{"compound": "FeGaO₆Te", "space_group": "#65", "method": "r2SCAN+U", "density [g/cm³]": 6.08, "energy above competing phases [meV/atom]": 6}
{"compound": "Rb2LiLuF6", "space_group": "R-3m", "method": "DFT-HSE06", "energy of formation [eV/atom]": -3.4}
{"compound": "Au₂Hf₅Pd₄Sn₆", "space_group": "#8", "method": "DFT-r2SCAN", "energy of formation [eV/atom]": -0.6}
{"compound": "GaPd₂Si", "space_group": "#194", "method": "DFT-r2SCAN", "net moment [μB/atom]": 0.0}
{"compound": "Sr2CoRuO6", "space_group": "C2/m", "method": "r2SCAN+U", "calculated least direct gap [eV]": 0.71}
{"compound": "As₂CoCs₂Na", "space_group": "#12", "method": "DFT-r2SCAN", "volume [Å³/atom]": 30}
{"compound": "I₆PdSn", "space_group": "#163", "method": "DFT-HSE06", "calculated band gap [eV]": 0.0}
{"compound": "BiF₃Lu₂O₃", "space_group": "#44", "method": "DFT-HSE06", "energy of formation [eV/atom]": -3.1}
{"compound": "O₂Te", "space_group": "#206", "lab value": "O2Te (P41212): formation enthalpy = -321.9 kJ/mol (selected average of published calorimetric and EMF values)", "method": "DFT-r2SCAN", "energy of formation [eV/atom]": -1.0}
{"compound": "CdMn₂O₃", "space_group": "#71", "method": "G₀W₀@HSE06", "least direct gap within one spin by G0W0 from HSE06 [eV]": 2.19, "splitting of the conduction edge between the spins by G0W0 from HSE06 [eV]": 0.00, "band gap by G0W0 from HSE06 [eV]": 2.01, "splitting of the valence edge between the spins by G0W0 from HSE06 [eV]": 0.00}
{"compound": "ordered AsCl₆Br", "space_group": "#2", "method": "PBE+D3", "density [g/cm³]": 2.45}
{"compound": "BaSe₄Y₂", "space_group": "#12", "lab value": "BaSe4Y2 (CaFe2O4 type, Pnma): density = 5.17 g/cm³ (X-ray)", "method": "HSEsol", "calculated least direct gap [eV]": 2.49, "density [g/cm³]": 4.71, "energy above competing phases [meV/atom]": 45}
{"compound": "CoF₃Na", "space_group": "#62", "method": "DFT-r2SCAN", "density [g/cm³]": 3.98, "cohesive energy [eV/atom]": 4.24}
{"compound": "Fe₂RbSe₃", "space_group": "#63", "method": "r2SCAN+rVV10", "density [g/cm³]": 4.64, "energy above competing phases [meV/atom]": -37, "cohesive energy [eV/atom]": 3.92}
{"compound": "ordered CaHf₀.₅Zr₀.₅O₃", "space_group": "#14", "method": "DFT-r2SCAN", "net moment [μB/atom]": 0.0}
{"compound": "Cl₆CoK₂", "space_group": "#225", "method": "DFT-PBE", "calculated band gap [eV]": 0.0}
{"compound": "GdY2ScO6", "space_group": "P-1", "method": "DFT-PBE", "volume [Å³/atom]": 15}
{"compound": "CeGaNi", "space_group": "#189", "method": "DFT-r2SCAN", "shear modulus [GPa]": 42, "Young's modulus [GPa]": 110}
{"compound": "Li₃N₅Zr₃", "space_group": "#160", "method": "DFT-r2SCAN", "net moment [μB/atom]": 0.0}
{"compound": "Li₂MgO₄Si", "space_group": "#7", "method": "DFT-HSE06", "calculated band gap [eV]": 6.9}
{"compound": "ThPt2", "space_group": "P4/nmm", "system": "no spin", "method": "DFT-r2SCAN", "energy of formation [eV/atom]": -1.3}
{"compound": "B₄Ir₄Y", "space_group": "#137", "method": "DFT-r2SCAN", "net moment [μB/atom]": 0.0}
{"compound": "Ge₄Rh₄U₃", "space_group": "#217", "method": "DFT-r2SCAN", "density [g/cm³]": 10.86, "energy above competing phases [meV/atom]": 147, "cohesive energy [eV/atom]": 5.46, "states at Fermi level [per eV per atom]": 0.56}
{"compound": "MnSiO2(OH)2", "space_group": "P21", "method": "DFT-PBE", "density [g/cm³]": 2.35, "energy above competing phases [meV/atom]": 79, "cohesive energy [eV/atom]": 4.90}